Compound, Symmetry, Functional, Volume [Å³ per atom], expt.
HfZrV2O8, P422, DFT-PBEsol, 10, -
β′-AgMg, -, PET-MAD-S 1.6 (machine-learned potential), 18, volume = 18.16 Å³/atom (diffraction)